First-principles data

GeBiSbTe4 (P2) by PBE -> enthalpy of formation -0.1 eV atom⁻¹
cubic CeB6 (cerium hexaboride) (Pm-3m), -0.5% strain applied along the [111] axis by PBE -> lowest zone-centre optic mode frequency (negative when imaginary) 171.3 1/cm
w-boron nitride, +2% strain applied along the [0001] axis by PBE+D3(BJ) -> V/N 6 Å3/atom [experimental value: unstrained BN (F-43m): volume 5.91 Å³/atom (diffraction)]
CuCrO2 (C2/m) by RPBE -> total magnetic moment per atom 0.0 μ_B/atom